InB₄N₅ (space group R3m, #160) / MACE-MPA-0 (machine-learned potential) (remark: doubtful: it relaxed to a cell whose proportions differ from the given one's by over 8%) / incompressibility 267 GPa
AuInFe₄Se₈ (space group F4̄3m, #216) / MACE-MPA-0 (machine-learned potential) / lowest ω_opt(Γ) (< 0 if imaginary) 31.07 cm-1
PdNi3Si4 (space group Pm), +3% biaxial strain in the (001) plane, other dimensions held / DFT (LDA) (remark: doubtful) / elastic strain energy 27.62 meV atom⁻¹
Pb₆SnSe₇ (space group I4/mmm, #139) / MACE-MPA-0 (machine-learned potential) / incompressibility 44 GPa
hexagonal La₂O₃, -0.8% biaxial strain in the (0001) plane / DFT-PBE / lowest ω_opt(Γ) (< 0 if imaginary) 98.66 cm-1
scheelite-type HfSiO₄ / PET-OMAD-S+D3(BJ) (machine-learned potential) / average volume per atom 9.5 Å³ per atom [measured: HfSiO4 (I41/amd): volume 10.73 Å³/atom (diffraction)]
HfO2 (space group P42/nmc), -1.2% biaxial strain in the (001) plane / MACE-MPA-0 (machine-learned potential) / average volume per atom 11.0 Å³ per atom [measured: unstrained HfO2 (P21/c): volume 11.53 Å³/atom (diffraction)]
1T-TiTe2 (space group P-3m1) / optB88-vdW / average volume per atom 27.7 Å³ per atom [measured: volume 26.76 Å³/atom (diffraction)]
ordered WS₁.₅Se₀.₅ (space group P3m1, #156) / HSE06@PBE / theoretical band gap 1.28 eV
Sc₂AlN₃ (space group P3̄m1, #164), +0.8% uniaxial strain along [0001] / DFT-PBEsol / elastic strain energy 0.863 meV atom⁻¹ / uniaxial stress (tension positive) 3.598 GPa
TiTaGeSi₃ (space group C222, #21) / DFT-r2SCAN / theoretical band gap 0.00 eV
Hg₆S₅Se (space group P4̄m2, #115), on the lattice of Cd6S5Se / Stillinger-Weber (force field) / arithmetic mean of the Voigt and Reuss shear moduli 23.19 GPa / Young's modulus (Voigt–Reuss–Hill average) 62.46 GPa / elastic stiffness constant C11 101.8 GPa / elastic stiffness constant C12 45.53 GPa / elastic stiffness constant C13 56.21 GPa / elastic stiffness constant C33 90.85 GPa
cubic CaF₂ / rSCAN / average volume per atom 13.4 Å³ per atom [measured: volume 13.59 Å³/atom (298 K, diffraction)]
CaZnZr₂O₆ (space group P4/mmm, #123) / rigid-ion Morse (force field) / lowest ω_opt(Γ) (< 0 if imaginary) -120.1 cm-1
W6Co4Ni2C (space group Fd-3m) / DFT-PBE / ΔHf -0.06 eV atom⁻¹
Ta₃Al₃C₅ (space group P6₃/mmc, #194), +1% uniaxial strain along [1-100], other dimensions held / DFT-PBEsol / DOS within ~0.4 eV of EF 0.264 states/eV per atom / elastic strain energy 1.216 meV atom⁻¹ / uniaxial stress (tension positive) 4.440 GPa